Calculated properties

r²SCAN+D4 gives orthorhombic As2Se3 (Pna2_1, #33) a D_calc of 4.52 g/cm^3 and a decomposition energy (negative if stable) of 22 meV per atom. Experimentally, As2Se3 (amorphous) has a density of 4.63 g/cm³.
r²SCAN gives monoclinic La16OTe31 (Cm, #8) a D_calc of 6.57 g/cm^3, a decomposition energy (negative if stable) of 46 meV per atom and an E_coh per atom of 4.49 eV/atom.
r²SCAN predicts that the (10-1) surface of TaAs2 (C2/m) has a work function of 5.03 eV.
r²SCAN gives B2 TiCo (without spin polarization) an incompressibility of 195 GPa. In experiments on TiCo (Pm-3m), the bulk modulus is 154 GPa.
r²SCAN gives trigonal Li2HfN2 (P-3m1, #164) an atomic volume of 9.9 Å3/atom.
a learned potential, on a structure that the potential relaxed and DFT didn't gives hexagonal NdIrTl (P-62m, #189) a MLIP-relaxed volume (no DFT relaxation) of 22.11 Å3/atom, an energy of formation ΔE_f from a machine-learned interatomic potential at the geometry optimized with that potential rather than DFT of -0.543 eV/atom and a MLP-predicted formation energy with respect to competing phases for a structure relaxed by the MLP only, without DFT of 81 meV per atom.
HSE06, as a correction to r²SCAN+rVV10 predicts that the (100) facet of monoclinic LiTiO(AsO4) (P2_1/c, #14) (against: Si) has a HSE06 ionization potential of 8.84 eV and an EA (HSE06) of 4.04 eV.
r²SCAN+rVV10 predicts that a neutral missing Cl atom in monoclinic TlY2Cl7 (P2_1/c, #14) (chlorine chemical potential at its upper limit) has an E_form of 4.40 eV.
HSE gives monoclinic Ag16In15CmSe16S16 (P2, #3) a computed band gap of 1.34 eV.
r²SCAN gives tetragonal HfTiSiS2 (P4/nmm, #129) a formation energy of -1.36 eV/atom.
a search for surface states (r²SCAN) predicts that orthorhombic BaGeSiO5 (Pna2_1, #33) has a computed in-gap extent of occupied surface states above the bulk VBM of 0.14 eV.
r²SCAN gives rhombohedral NaLa12Sn2VO24 (R3, #146) (remark: the magnetic order is undecided) a maximum local moment m_max of 1.50 μB, a μ_0M of 0.03 T and an E(lowest non-FM order) − E(FM) of 0.0 meV per magnetic atom.